Calculated properties

Task: estimate the GW (G0W0@PBE) result for cubic barium fluoride (space group Fm-3m).
Answer: computed lowest direct band-gap energy E_dir 9.840 eV
When BaF2 (Fm-3m) is measured, the smallest direct gap is 11.0 eV (fluorite, single crystal, Γ15-Γ1 interband transition, above exciton peak, reflection spectra).

Task: estimate the r2SCAN+D3(BJ) result for alpha-arsenic tritelluride (space group C2/m).
Answer: wavenumber of the lowest-lying optical phonon at the Brillouin zone centre (negative if imaginary) 38.25 cm-1

Task: estimate the CAM-B3LYP result for monoclinic K2LaYO4 (space group P2/m).
Answer: V/N 17.4 A^3/atom

Q: What does r²SCAN give for orthorhombic La2Ag4ZnIn3 (space group Amm2) (sheared by +4.5% between the [100] and [010] axes)?
A: The mean nearest-neighbour distance is 2.779 Å, the shortest La–X distance (X in the first shell) is 3.410 Å and the distance from La to its farthest first-shell neighbor is 4.234 Å.

Q: What does rVV10 give for monoclinic IO2F (iodyl fluoride) (space group Cc) (+3% biaxial strain parallel to (010)) (remark: without LO-TO splitting)?
A: The highest phonon wavenumber at q = 0 (without LO–TO splitting) is 820 cm-1.

Q: What does r²SCAN give for tetragonal CaLa2GeO (space group P4/mmm)?
A: The N(E) within ~0.2 eV of E_F is 0.816 states/eV per atom, the direction-averaged Drude plasma frequency is 4.053 eV, the in-plane Drude plasma frequency is 4.065 eV, the c-axis Drude plasma frequency is 4.028 eV, the product of resistivity and electron mean free path, averaged over directions is 13.23 10⁻¹⁶ Ω m² and the in-plane ρλ product is 13.04 10⁻¹⁶ Ω m².

Task: estimate the MS0 result for Sr2PdCu (space group R3m).
Answer: V/N 32.4 A^3/atom

Q: What does HSE06 give for orthorhombic NbPt2 (space group Immm) (uniaxial strain ε = +2% along [010]) (remark: without LO-TO splitting)?
A: The highest phonon wavenumber at q = 0 (without LO–TO splitting) is 194 cm-1.

Q: What does PET-MAD-S 1.6 (machine-learned potential) give for Ra3SrS4 (space group Cmmm) (remark: without LO-TO splitting)?
A: The highest phonon wavenumber at q = 0 (without LO–TO splitting) is 250 cm-1.

Q: What does HSEsol give for tetragonal Mg2YSi2 (space group P4/mmm) (+0.8% biaxial strain parallel to (001)) (remark: without LO-TO splitting)?
A: The highest phonon wavenumber at q = 0 (without LO–TO splitting) is 493 cm-1.

Task: estimate the HSE06 result for rhombohedral TiNbCuAl3 (space group R3m).
Answer: ΔE_f -0.44 eV/atom

Task: estimate the r²SCAN result for Ba4Se3Te (space group I4/mmm) (-0.5% uniaxial strain along [110]).
Answer: lattice parameter a 6.759 Å, c 13.50 Å, density 4.922 g/cm³, mean nearest-neighbour distance 3.333 Å, shortest Ba–X distance (X in the first shell) 3.262 Å and distance from Ba to its farthest first-shell neighbor 3.487 Å

Task: estimate the HSE06 result for trigonal Cd7ZnS8 (space group P3m1).
Answer: computed lowest direct band-gap energy E_dir 2.241 eV

Task: estimate the rev-vdW-DF2 result for Ca2In (space group I4/mmm).
Answer: V/N 32.3 A^3/atom
As measured, Ca2In (Pnma) has a volume of 32.53 Å³/atom (diffraction).

Task: estimate the PBEsol result for monoclinic V3Zn6Al2Ga (space group C2/m) (-2.25% biaxial strain parallel to (001)) (remark: without LO-TO splitting).
Answer: highest phonon wavenumber at q = 0 (without LO–TO splitting) 390 cm-1

Q: What does LDA give for monoclinic MoGeSi (space group C2/m) (remark: doubtful: it includes the strain energy of another functional's geometry)?
A: The ΔE_f is -0.38 eV/atom.